Computed values

We ran PBEsol on Ir7Sn (Fm-3m) and found that its Hill shear modulus is 192.8 GPa, its aggregate Young's modulus Y (VRH) is 486.3 GPa, its c11 is 536.9 GPa, its c12 is 241.0 GPa, its c44 is 230.1 GPa and its ν_VRH is 0.261. When ErPSe4 (I41/amd) is calculated with MACE-MPA-0 (machine-learned potential) (remark: doubtful: it relaxed to a cell whose proportions differ from the given one's by over 8%), the formation energy is -0.73 eV atom⁻¹. When Cd2Hg2ZnTe5 (I-4m2) is calculated with AM05, the lowest optical-branch frequency at the BZ center (negative for an imaginary mode) is 18.77 cm^-1. We ran PBEsol on In3Bi3Se7S (R3m) ((11-20) plane strained biaxially by +1.5%) and found that its calculated Eg is 0.00 eV. When MnPdSeS3 (Cm) is calculated with r²SCAN+rVV10, the a is 12.40 angstrom, the lattice parameter b is 3.491 angstrom, the lattice parameter c is 6.028 angstrom, the ρ is 4.886 g/cc, the mean nearest-neighbour distance is 2.368 angstrom and the conventional unit cell angle β is 118.7 deg. We ran AM05 on In4NAs3 (P3m1) and found that its DOS within ~0.2 eV of EF is 0.096 states/eV per atom. We ran PET-MAD-S 1.6 (machine-learned potential) on LiAgScAlSe4 (Aem2) and found that its average volume per atom is 25.6 Å3/atom. When SrMoAsO2 (P4/mmm) is calculated with SOGGA, the DOS within ~0.2 eV of EF is 0.350 states/eV per atom. We ran rVV10 on C4H6N4O3S2 (P-1) and found that its average volume per atom is 10.6 Å3/atom. In the lab, it shows a volume of 10.81 Å³/atom (100 K, diffraction). When Hf3AuN (Pm-3m) ((110) plane strained biaxially by -1%) is calculated with rev-vdW-DF2, the DOS within ~0.2 eV of EF is 0.539 states/eV per atom. We ran SevenNet-l3i5 (machine-learned potential) on FePtPd2 (P3m1) and found that its Hill shear modulus is 51.58 GPa, its aggregate Young's modulus Y (VRH) is 141.4 GPa, its c11 is 311.2 GPa, its c12 is 190.7 GPa, its c13 is 96.95 GPa and its c33 is 270.9 GPa. We ran MACE-MPA-0 (machine-learned potential) on ZrV2Se4 (Cm) and found that its average volume per atom is 20.7 Å3/atom. When Fe5Co5PtNi (Imm2) (+1% biaxial strain in the (001) plane) is calculated with EAM (force field), the energy relative to the unstrained structure is 1.044 meV per atom and the average of the two in-plane principal stresses (tension taken as positive) is 1.487 GPa. We ran PET-OMat-S (machine-learned potential) on Hf3Zr3FeSb2 (P-62m) and found that its average volume per atom is 21.0 Å3/atom. When MnBeSe2 (P-4m2) (120° magnetic spiral) is calculated with HSE06, the largest on-site spin moment is 4.417 Bohr magnetons and the energy relative to the ferromagnetically initialized state is -80.71 meV per Mn atom. We ran rev-vdW-DF2 on CdSiO3 (Pmma) (remark: doubtful) and found that its directional harmonic mean hole mass ⟨1/mh*⟩⁻¹ is 2.440 m0. When VPt2S6 (R-3) (spins alternating (0001) planes) is calculated with LDA, the calculated Eg is 0.00 eV. We ran r2SCAN on wolframite InTaO4 ((010) plane strained biaxially by +1%) and found that its a is 4.897 angstrom, its lattice parameter b is 5.752 angstrom, its lattice parameter c is 5.231 angstrom, its ρ is 8.111 g/cc, its mean nearest-neighbour distance is 1.972 angstrom and its shortest In–X distance (X in the first shell) is 2.140 angstrom. In experiments on InTaO4 (wolframite, P2/c), a = 4.826, b = 5.775, c = 5.155 Å (powder XRD, on the paper's own axes). We ran LDA on Ti2Cu3Ag3 (Pmm2) and found that its DOS within ~0.2 eV of EF is 0.728 states/eV per atom. We ran PET-MAD-S 1.6 (machine-learned potential) on Zn4Cu3 (I4/mmm) and found that its c11 is 110.4 GPa, its c12 is 112.0 GPa, its c13 is 100.4 GPa, its c33 is 130.7 GPa and its c44 is 77.16 GPa. When TiTaCo (Fmmm) (+1.5% biaxial strain in the (010) plane) is calculated with rMS-RPBEl, the calculated Eg is 0.00 eV. When ZrMo2Se4Te2 (P3m1) is calculated with HSE06 (remark: doubtful: it includes the strain energy of another functional's geometry), the formation energy is -0.57 eV atom⁻¹. We ran HSE06 on Ti10ON (P-1) (+2% uniaxial strain parallel to [001]) and found that its average volume per atom is 14.9 Å3/atom. When CaMnIrGe2 (I-4m2) is calculated with r2SCAN, the formation energy is -0.62 eV atom⁻¹.